{"compound": "Ni6W2SiGe3", "space_group": "I4mm", "method": "DFT (r2SCAN)", "atomic volume [Å^3/atom]": 12.3}
{"compound": "lead cadmium zinc selenide (PbCd2ZnSe4)", "space_group": "Cm", "system": "+1.6% biaxial strain parallel to (010)", "method": "B3LYP", "calculated energy gap [eV]": 1.24}
{"compound": "Pd3Cu3Au2", "space_group": "Cmmm", "system": "+1% biaxial strain in the (001) plane", "method": "DFT (PBEsol)", "atomic volume [Å^3/atom]": 14.1}
{"compound": "Cs6OSe2", "space_group": "P-3m1", "method": "DFT (PBEsol)", "formation enthalpy [eV/atom]": -1.08}
{"compound": "lanthanum scandium aluminum oxide (La2ScAlO6)", "space_group": "P-6m2", "method": "MS2", "electron band mass [m_e]": 0.58}
{"compound": "Cu3Au-type Cu3Pd", "system": "under uniaxial strain of +2% in the [001] direction, other dimensions fixed", "method": "LDA (VWN)", "D(E) averaged from about 0.2 eV below to about 0.2 eV above EF [states/eV per atom]": 0.395, "average vF [10⁵ m/s]": 6.718}
{"compound": "GaHgCdCuSe4", "space_group": "I-4", "method": "DFT (r2SCAN)", "remark": "doubtful: the gap is so narrow that the bands may be inverted", "electron band mass [m_e]": 0.03}
{"compound": "intermetallic NiCuAl", "space_group": "Imma", "system": "at a pressure of 4.5 GPa", "method": "MACE-MPA-0 (machine-learned potential)", "atomic volume [Å^3/atom]": 12.3}
{"compound": "lanthanum copper germanide (LaCuGe)", "space_group": "P-6m2", "method": "vdW-DF3-opt1", "calculated energy gap [eV]": 0.00}
{"compound": "intermetallic PtNi2Cu2Al5", "space_group": "P4mm", "method": "hybrid DFT (HSE06)", "atomic volume [Å^3/atom]": 12.9}
{"compound": "Ti8Si2C3N", "space_group": "Cm", "system": "+3% [001]/[010] shear strain", "method": "DFT (PBEsol)", "D(E) averaged from about 0.4 eV below to about 0.4 eV above EF [states/eV per atom]": 0.468, "strain energy [meV/atom]": 5.215, "shear stress τ [GPa]": 4.553}
{"compound": "C2H5N11O2", "space_group": "P-1", "system": "at 4.5 GPa", "method": "HSE06+D3", "maximum distance from N to its first-shell neighbors [Å]": 1.345, "volumetric strain [%]": -15.87}
{"compound": "intermetallic NbRu2CoAl2", "space_group": "Pmma", "method": "r2SCAN+rVV10", "magnetic moment per atom [Bohr magnetons per atom]": 0.04}
{"compound": "Mo2W2S2Te5Se", "space_group": "Cm", "system": "-1.5% biaxial strain parallel to (001)", "method": "HSE06+D3", "lattice constant a [Å]": 11.46, "unit-cell parameter b [Å]": 6.632, "c-axis lattice parameter [Å]": 8.188, "density [g/cm³]": 8.220, "average nearest-neighbor distance [Å]": 2.520, "minimum first-shell distance around W [Å]": 2.390}
{"compound": "C28H18P6", "space_group": "P-1", "method": "N12-SX", "calculated energy gap [eV]": 1.90}
{"compound": "potassium ruthenium oxide (KRuO3)", "space_group": "Pm-3m", "method": "RPA@r2SCAN", "formation enthalpy [eV/atom]": -1.21}
{"compound": "manganese silicide (Mn3Si)", "space_group": "Fm-3m", "method": "MS-PBEl", "calculated energy gap [eV]": 0.00, "lab value": "band gap 0 eV (metallic, no gap)"}
{"compound": "WAs2", "space_group": "C2/m", "system": "-1.2% biaxial strain in the (100) plane", "method": "DFT (PBEsol)", "atomic volume [Å^3/atom]": 16.5}
{"compound": "Ni8Al", "space_group": "I4/mmm", "method": "PET-OMat-S (machine-learned potential)", "remark": "without LO-TO splitting", "highest phonon wavenumber at q = 0 (without LO–TO splitting) [cm⁻¹]": 335}
{"compound": "Na3BrI2", "space_group": "Cm", "system": "P1 order", "method": "DFT (r2SCAN)", "calculated energy gap [eV]": 4.25}
{"compound": "barium calcium aluminum oxide (BaCaAl4O8)", "space_group": "Pm", "system": "-0.75% biaxial strain parallel to (100)", "method": "PET-OMat-S (machine-learned potential)", "strain energy [meV/atom]": 0.956, "avg. in-plane stress (+ = tension) [GPa]": -1.815}
{"compound": "yttrium lead carbide (Y3PbC)", "space_group": "Pm-3m", "system": "+0.8% biaxial strain parallel to (110)", "method": "MS2", "D(E) averaged from about 0.2 eV below to about 0.2 eV above EF [states/eV per atom]": 0.479}
{"compound": "intermetallic Mn2CoPt", "space_group": "P4/mmm", "method": "DFT (PBEsol)", "calculated energy gap [eV]": 0.00}
{"compound": "intermetallic YPd", "space_group": "Pnma", "method": "PET-OMat-S (machine-learned potential)", "bulk modulus B [GPa]": 82}
{"compound": "Au", "space_group": "Fm-3m", "system": "+2.4% uniaxial strain along [110], other dimensions held", "method": "DFT (LDA)", "remark": "doubtful: the k-mesh, or the interpolation on it, may be too coarse", "strain energy [meV/atom]": 5.182, "applied uniaxial stress (σ > 0 for tension) [GPa]": 4.360}
{"compound": "zirconium niobium iron nitride (ZrNb3FeN5)", "space_group": "Imm2", "method": "WC", "D(E) averaged from about 0.2 eV below to about 0.2 eV above EF [states/eV per atom]": 0.380, "spin polarization P close to the Fermi level [%]": -15.71, "maximum local spin moment [Bohr magnetons]": 2.618}
{"compound": "gallium sulfide (GaS)", "space_group": "I4/mmm", "method": "SCAN", "atomic volume [Å^3/atom]": 17.8, "lab value": "GaS (P63/mmc): volume 21.57 Å³/atom (diffraction)"}
{"compound": "intermetallic MnPd3Zn4", "space_group": "P4/mmm", "system": "-2% biaxial strain parallel to (001)", "method": "DFT (PBEsol)", "lattice constant a [Å]": 2.992, "c-axis lattice parameter [Å]": 12.04, "density [g/cm³]": 9.794, "average nearest-neighbor distance [Å]": 2.590, "minimum first-shell distance around Mn [Å]": 2.567, "maximum distance from Mn to its first-shell neighbors [Å]": 2.992}
{"compound": "intermetallic CuCo3", "space_group": "P-6m2", "method": "MACE-MPA-0 (machine-learned potential)", "elastic stiffness coefficient c44 [GPa]": 60.40, "Poisson's ratio νH in the Hill approximation": 0.311, "longitudinal sound velocity vl (polycrystalline) [km/s]": 5.573, "speed of sound (shear waves, polycrystal) [km/s]": 2.921, "θD from elastic constants [K]": 434.9}
{"compound": "PbH3BCl5NSi", "space_group": "P2_1/m", "method": "r2SCAN+D3(BJ)", "calculated minimum direct energy gap [eV]": 5.092}
{"compound": "D022 AlNi3", "method": "r2SCAN+rVV10", "calculated energy gap [eV]": 0.00, "lab value": "AlNi3 (Cu3Au type, Pm-3m): band gap 0 eV (a metal, no gap)"}
{"compound": "yttrium scandium indium nitride (YSc6InN8)", "space_group": "C2/m", "method": "r2SCAN+rVV10", "electron band mass [m_e]": 0.31}